Simulation summary

K3Sr16Sm5SbAsS22 (P1) by r2SCAN+rVV10 (remark: 4f moments left out) → magnetic moment per atom 0.00 μ_B/atom
CdPd7BrF15 (R3), (10-11) surface by DFT (r2SCAN) → surface formation energy 0.54 J m⁻²
FeSbO4 (P2/c), (22-1) surface by DFT (r2SCAN) → surface formation energy 1.09 J m⁻²
TiPd2Zn (Fm-3m) by DFT (r2SCAN) → shear modulus of elasticity 35 GPa, elastic modulus 97 GPa
LiCd2AlTe4 (Pmn21) by HSE06+D3 → formation energy -0.63 eV/atom
Mg4CdZnTe2Se4 (P2_1) by r2SCAN+rVV10 → calculated density 4.21 g/cm^3, formation energy ΔE_cp relative to the most competing phases 45 meV atom⁻¹, energy of cohesion 3.29 eV/atom
L12-ordered Cu3Ag by DFT (r2SCAN) → bulk elastic modulus 142 GPa
Be31GeTe32 (P-43m) by DFT (r2SCAN) → calculated density 4.98 g/cm^3, formation energy ΔE_cp relative to the most competing phases 26 meV atom⁻¹, energy of cohesion 3.46 eV/atom
LaTaO4 (Pbcn) by DFT (r2SCAN) → atomic volume 14.9 Å³/atom; vs observed: LaTaO4 (Cmc21): volume 13.63 Å³/atom (diffraction)
Zr2Ni7 (C2/m) by DFT (r2SCAN) → average formation energy E_f for a vacancy set 1.83 eV
SrAgScTeO6 (P21) by DFT (r2SCAN) → atomic volume 12.5 Å³/atom
TiMnSn4 (P6222) by DFT (r2SCAN) → site magnetic moment (max.) 3.66 μ_B, magnetization 0.27 T, Fermi-level spin polarization magnitude 12 %, lowest energy among non-FM spin configurations, referenced to FM 46 meV per magnetic atom
CaMg3ScO4N (R3m) by DFT (r2SCAN) → shear modulus of elasticity 109 GPa, elastic modulus 265 GPa
Sc4As3 (I-43d) by DFT (r2SCAN) → site magnetic moment (max.) 0.38 μ_B, magnetization 0.22 T, Fermi-level spin polarization magnitude 28 %, lowest energy among non-FM spin configurations, referenced to FM 10 meV per magnetic atom
Sc5Se6 (C2/m) by DFT (r2SCAN) → magnetic moment per atom 0.00 μ_B/atom
LiAs3O8 (P2_1/c) by hybrid DFT (HSE06) → atomic volume 9.1 Å³/atom
Rb3BiSe3 (R3m) by r2SCAN+rVV10 → magnetic moment per atom 0.00 μ_B/atom
Na2Sr5Ca4Sn3O4 (Cmmm), (110) face by r2SCAN+rVV10 → work function Φ 2.33 eV
La2Sm2CdZnPdPtO12 (P-1) by HSEsol (remark: 4f levels left out) → calculated E_gap 3.09 eV
Ho5Pt4 (Pnma) by DFT (r2SCAN) → shear modulus of elasticity 19 GPa, elastic modulus 55 GPa
γ-Mg2SiO4 by DFT (r2SCAN) → bulk elastic modulus 192 GPa; vs observed: bulk modulus 166 GPa (ringwoodite, adiabatic, hydrous with 2.30 wt% H2O, Brillouin)
La3AcSi4O13 (P-1) by DFT (r2SCAN) → atomic volume 14.0 Å³/atom
ordered CdSn0.6Ge0.4N2 (Pna2_1) by DFT (r2SCAN) → formation energy 0.03 eV/atom
LaGaO3 (P4/mbm) by DFT (r2SCAN) → calculated density 7.25 g/cm^3, energy of cohesion 6.00 eV/atom; vs observed: LaGaO3 (perovskite, Pnma): density 7.208 g/cm³ (from unit-cell volume)
Ba2RuO3 (Immm) by DFT (r2SCAN) → atomic volume 17.6 Å³/atom
Ca3Co2O6 (R-3c) by hybrid DFT (HSE06) → calculated E_gap 2.43 eV; vs observed: Ca3Co2O6 (R-3c): band gap 1.35 eV (film, UV-visible absorption)
CrZr6Br12 (R-3), (01-12) face, no spin by DFT (r2SCAN) → surface formation energy 0.09 J m⁻²
Ti4ON3 (R-3m) by DFT (r2SCAN) → magnetic moment per atom 0.00 μ_B/atom
Co4GeP3 (P2_1/m), (11-2) face by DFT (r2SCAN) (remark: on (11−2), nearest to Co) → ΔE‡_diss from H2(g) (r²SCAN) 0.09 eV
Ag8NbP7N16 (C2), (001) surface by DFT (r2SCAN) → surface formation energy 1.59 J m⁻²
PaW2 (Fd-3m) by DFT (r2SCAN) → shear modulus of elasticity 26 GPa, elastic modulus 74 GPa
In2Hf4N3 (R-3m) by DFT (r2SCAN) → formation energy -1.34 eV/atom